First-principles data

compound & space group & case & theory & remark & highest optical phonon frequency at Γ [cm⁻¹] & observed \\
\hline
Cd2HgMgTe4 & Pmm2 & - & PBEsol & without LO-TO splitting & 251 & - \\
gallium(II) sulfide & R-3m, #166 & uniaxially strained by -1.5% along [0001] & rev-vdW-DF2 & without LO-TO splitting & 354 & GaS (3R rhombohedral R-3m): highest zone-centre phonon 362 cm⁻¹ (film, Raman) \\
rock-salt magnesium selenide & - & uniaxially strained by +2.4% along [001] & LDA & without LO-TO splitting & 208 & - \\
WNi4 & I4/m & -2% uniaxial strain along [100] & CHGNet 0.3.0 (machine-learned potential) & without LO-TO splitting & 224 & - \\
ordered In0.5Ga0.5S & P21/m, #11 & +2.4% (010) biaxial strain & r2SCAN & without LO-TO splitting & 421 & - \\
CuLuSrS3 & Cmcm, #63 & - & PBEsol & without LO-TO splitting & 307 & - \\
Cs2GeCl5I & I4mm, #107 & +0.75% (110) biaxial strain & r2SCAN & without LO-TO splitting & 297 & - \\
PdTa2Si2 & Immm, #71 & same cell size and shape as Zr2PdSi2 & PBEsol & without LO-TO splitting & 441 & - \\
Sn2PtPdS8 & P-1, #2 & +3.6% (100) biaxial strain & PET-MAD-S 1.6+D3(BJ) (machine-learned potential) & without LO-TO splitting & 329 & - \\
Mo6Nb & R-3m, #166 & - & HSE06 & without LO-TO splitting & 249 & - \\
chalcopyrite NaPN2 & - & - & GAM & without LO-TO splitting & 1108 & - \\
Al3AgTi2 & Cmmm, #65 & -0.75% (010) biaxial strain & r2SCAN & without LO-TO splitting & 352 & - \\
In2Sr3O5Se & P4/mmm, #123 & same cell size and shape as Ba3In2O5Se & SevenNet-0 (machine-learned potential) & without LO-TO splitting & 598 & - \\
Al4PAsSb2 & R3m, #160 & shear strain of +2.4% between the [1-100] and [11-20] directions & PET-MAD-S 1.6 (machine-learned potential) & without LO-TO splitting & 422 & - \\
RhAl3 & C2/c & - & HSE06 & without LO-TO splitting & 421 & - \\
Ti4RuPd & P4/mmm & -3% biaxial strain in the (001) plane & PET-MAD-S 1.6 (machine-learned potential) & without LO-TO splitting & 319 & - \\
Ir2SmGe2 & I4/mmm, #139 & - & PBEsol & without LO-TO splitting & 275 & - \\
K2HSCl & P21/m, #11 & same cell size and shape as K2HSBr & PBEsol & without LO-TO splitting & 2572 & - \\
ordered CaS0.5Se0.5 & R-3m, #166 & -1.5% (0001) biaxial strain & PBEsol & without LO-TO splitting & 272 & - \\
AgGeSeS2 & C2/m, #12 & -1.5% (001) biaxial strain & r²SCAN+D3(BJ) & without LO-TO splitting & 412 & - \\
Ni2BaAs2 & P-3m1, #164 & - & PBEsol & without LO-TO splitting & 287 & Ni2BaAs2 (tetragonal ThCr2Si2-type, I4/mmm): highest zone-centre phonon 235.2 cm⁻¹ (single crystal, 300 K, polarised Raman scattering) \\
Fe2Sr2OSe2F2 & I4/mmm, #139 & at p = 8 GPa & PBEsol & without LO-TO splitting & 512 & - \\
Rh2BaAs & R-3m, #166 & - & PBEsol & without LO-TO splitting & 226 & - \\
MnSr2O3 & Immm, #71 & same cell size and shape as Sr2CuO3 & PBEsol & without LO-TO splitting & 525 & - \\